Simulation summary

With r2SCAN+D3(BJ)-ATM, we obtain for In4PAs3 in Cmm2 a calculated minimum direct band gap of 0.371 eV.
Calculations on CoNi2CuAl4 in Pmmm with DFT (PBEsol) yield a longest Co bond length in the first coordination shell of 2.475 Å.
Calculations on fcc Ge with PET-OMat-S (machine-learned potential) yield a compression modulus of 74 GPa. In the lab, Ge (diamond, Fd-3m) shows a bulk modulus of 77.2 GPa (298 K).
Calculations on zinc-blende AlAs ([001]–[110] shear strain: +3%) with HSE06@PBE yield a calculated minimum direct band gap of 2.392 eV. Experimentally, unstrained AlAs (zincblende, F-43m) has a smallest direct gap of 3.03 eV (300 K, excitonic gap, high impurity content, photoluminescence).
With PBE+D3, we obtain for monoclinic GaAlSe₃ in Cm a calculated minimum direct band gap of 0.922 eV.
With DFT (PBE), we obtain for Ge2STe in Pm (+1.6% biaxial strain in the (100) plane) a cell volume per atom of 26.8 Å³/atom.
With PW91, we obtain for w-BAs a lowest zone-center optical phonon frequency (negative if imaginary) of 133.6 1/cm.
With PET-OMAD-S (machine-learned potential), we obtain for cubic ordered Cs₀.₅Rb₀.₅Au in Fm-3m a cell volume per atom of 34.5 Å³/atom.
With DFT (PBEsol), we obtain for Pd2Ni2GeSi3 in Pm (-1.5% biaxial strain in the (001) plane) a longest Pd bond length in the first coordination shell of 2.882 Å and a lattice strain Δd/d0 of the (001) planes of 1.883 %.
With SevenNet-l3i5 (machine-learned potential), we obtain for Pb6SSe2Te3 in C2 (+2.4% biaxial strain in the (100) plane) a strain energy per atom of 4.410 meV atom⁻¹ and an avg. in-plane stress (+ = tension) of 0.872 GPa.
Calculations on hexagonal WAsI in P-6m2 with rev-vdW-DF2 yield a ΔHf of 0.35 eV/atom.
With MACE-MPA-0 (machine-learned potential), we obtain for rhombohedral Sr₂HgB₂O₆ in R-3m a cell volume per atom of 13.7 Å³/atom.
With DFT (PBE), we obtain for cubic TaMnPtAl in F-43m a calculated band-gap energy of 0.00 eV.
With optB88-vdW, we obtain for NbAg in Cmmm a compression modulus of 136 GPa.
With DFT (PBEsol), we obtain for L12 TaCo₃ in Pm-3m (under biaxial strain of +3% in the (111) plane, other dimensions fixed) (remark: doubtful) a strain energy per atom of 39.45 meV atom⁻¹.
With DFT (PBEsol), we obtain for orthorhombic Pt₂GaBi in Pmmn ((001) in-plane biaxial strain of -3%) a lattice constant a of 3.961 Å, a b-axis lattice constant of 5.353 Å, a c-axis length of 7.266 Å, a density ρ of 14.42 g/cc, a mean nearest-neighbour (NN) spacing of 2.601 Å and a minimum distance from Pt to its nearest neighbors of 2.529 Å.
With DFT (LDA), we obtain for hcp Cd a near-Fermi-level density of states (DOS, window half-width ≈ 0.2 eV) of 0.230 states/eV per atom and an average band velocity magnitude at EF of 13.92 10⁵ m/s.
With GW (G0W0@PBE), we obtain for trigonal SrMg₂Sb₂ in P-3m1 a calculated minimum direct band gap of 2.147 eV.
Calculations on orthorhombic SrGaAlTe₄ in I222 with DFT (LDA) (remark: doubtful: it includes the strain energy of another functional's geometry) yield a ΔHf of -0.74 eV/atom.
With DFT (PBE), we obtain for monoclinic CsRbLi₄Cl₆ in C2/m ((001) in-plane biaxial strain of -0.5%) a cell volume per atom of 24.3 Å³/atom.
Calculations on rhombohedral ordered LiTa₀.₅Nb₀.₅O₃ in R3 (under biaxial strain of +2.25% in the (11-20) plane, other dimensions fixed) with DFT (PBEsol) yield a mean nearest-neighbour (NN) spacing of 1.939 Å, a minimum distance from Nb to its nearest neighbors of 1.888 Å and a longest Nb bond length in the first coordination shell of 2.153 Å.
With DFT (PBEsol), we obtain for hexagonal HfReSi in P-62m a near-Fermi-level density of states (DOS, window half-width ≈ 0.2 eV) of 0.261 states/eV per atom.
With PBE+D3(BJ), we obtain for TiPtS2Se2 in P2/m (remark: doubtful: the gap is so narrow that the bands may be crossed or inverted) a calculated band-gap energy of 0.12 eV.
Calculations on HfNb2CN2 in P3m1 (-1.5% biaxial strain in the (0001) plane) with DFT (LDA) yield a near-Fermi-level density of states (DOS, window half-width ≈ 0.2 eV) of 0.403 states/eV per atom, a strain energy per atom of 7.410 meV atom⁻¹ and an avg. in-plane stress (+ = tension) of -6.759 GPa.
With DFT (PBEsol), we obtain for trigonal Cd₆S₅Se in P3m1 a second-order elastic constant C13 of 43.39 GPa, a second-order elastic constant C33 of 93.43 GPa, a second-order elastic constant C44 of 14.55 GPa, a Poisson's ratio (Hill) of 0.369, a vL (polycrystal) of 4.077 km/s and a polycrystalline transverse sound velocity of 1.859 km/s.
With DFT (PBE), we obtain for rutile SnO2 in P42/mnm (+2% biaxial strain in the (001) plane, other dimensions held) a calculated band-gap energy of 0.33 eV. When unstrained SnO2 (rutile, P42/mnm) is measured, the band gap is 3.8 eV (powder, UV-vis-NIR diffuse reflectance).
With PET-OMat-S (machine-learned potential), we obtain for a two-dimensional (2D) nanosheet of ordered HfSnTe₀.₅S₁.₅Se₂ (in-plane strain: +2%, biaxial) a strain energy per atom of 5.487 meV atom⁻¹ and a mean normal membrane stress (tension positive) of 0.995 N/m.
With DFT (PBE), we obtain for tetragonal KScFe₂O₄ in P4/mmm a calculated band-gap energy of 0.00 eV.
Calculations on tetragonal ZrN in I4/mmm (under 10 GPa pressure) with DFT (PBEsol) (remark: doubtful) yield a near-Fermi-level density of states (DOS, window half-width ≈ 0.4 eV) of 0.302 states/eV per atom.
With DFT (PBEsol), we obtain for WP2 in C2/m a near-Fermi-level density of states (DOS, window half-width ≈ 0.2 eV) of 0.287 states/eV per atom.
With DFT (PBEsol), we obtain for monoclinic In₂Ga₃AlN₆ in Cm ((001) in-plane biaxial strain of -1.5%) a me* of 0.14 mₑ.
With RPBE, we obtain for rock-salt MgS in Fm-3m ((111) in-plane biaxial strain of +1.5%) a me* of 0.35 mₑ.